{"formula": "CaAu₂", "sg": "Imma", "xc": "anisotropic Eliashberg theory in PBEsol", "critical temperature within the anisotropic Migdal–Eliashberg formalism [K]": 0.0}
{"formula": "TiCuH", "sg": "P4/mmm", "xc": "anisotropic Eliashberg theory in PBEsol", "critical temperature within the anisotropic Migdal–Eliashberg formalism [K]": 0.3}
{"formula": "TiTc", "sg": "Pm-3m", "xc": "anisotropic Eliashberg theory in PBEsol", "critical temperature within the anisotropic Migdal–Eliashberg formalism [K]": 0.7}
{"formula": "Ti₂RuRh", "sg": "Fm-3m", "xc": "anisotropic Eliashberg theory in PBEsol", "critical temperature within the anisotropic Migdal–Eliashberg formalism [K]": 5.7}
{"formula": "Ti₂TcPt", "sg": "Fm-3m", "xc": "anisotropic Eliashberg theory in PBEsol", "critical temperature within the anisotropic Migdal–Eliashberg formalism [K]": 2.0}
{"formula": "La₂GaAl₂Sn", "sg": "Imm2", "xc": "anisotropic Eliashberg theory in PBEsol", "critical temperature within the anisotropic Migdal–Eliashberg formalism [K]": 0.4}
{"formula": "Na2HgPb", "sg": "F-43m", "xc": "anisotropic Eliashberg theory in PBEsol", "critical temperature within the anisotropic Migdal–Eliashberg formalism [K]": 0.0}
{"formula": "Mg₃Pd₂Bi", "sg": "P4/mmm", "xc": "anisotropic Eliashberg theory in PBEsol", "critical temperature within the anisotropic Migdal–Eliashberg formalism [K]": 0.7}
{"formula": "TiSnTe", "sg": "P4/nmm", "xc": "anisotropic Eliashberg theory in PBEsol", "critical temperature within the anisotropic Migdal–Eliashberg formalism [K]": 0.0}
{"formula": "NaCu2S2", "sg": "P-3m1", "xc": "anisotropic Eliashberg theory in PBEsol", "critical temperature within the anisotropic Migdal–Eliashberg formalism [K]": 0.0}
{"formula": "RaAu", "sg": "Fm-3m", "xc": "anisotropic Eliashberg theory in PBEsol", "critical temperature within the anisotropic Migdal–Eliashberg formalism [K]": 0.0}
{"formula": "CaBeSi", "sg": "P6₃/mmc", "xc": "anisotropic Eliashberg theory in PBEsol", "critical temperature within the anisotropic Migdal–Eliashberg formalism [K]": 0.0}
{"formula": "TlInPb₂", "sg": "P4/mmm", "xc": "anisotropic Eliashberg theory in PBEsol", "critical temperature within the anisotropic Migdal–Eliashberg formalism [K]": 3.8}
{"formula": "ScZnAl", "sg": "Imma", "xc": "anisotropic Eliashberg theory in PBEsol", "critical temperature within the anisotropic Migdal–Eliashberg formalism [K]": 0.3}
{"formula": "B1 InSe", "xc": "anisotropic Eliashberg theory in PBEsol", "critical temperature within the anisotropic Migdal–Eliashberg formalism [K]": 8.2}
{"formula": "YPd₂Sn", "sg": "Fm-3m", "xc": "anisotropic Eliashberg theory in PBEsol", "critical temperature within the anisotropic Migdal–Eliashberg formalism [K]": 5.3, "observed": "superconducting temperature = 4.9 K"}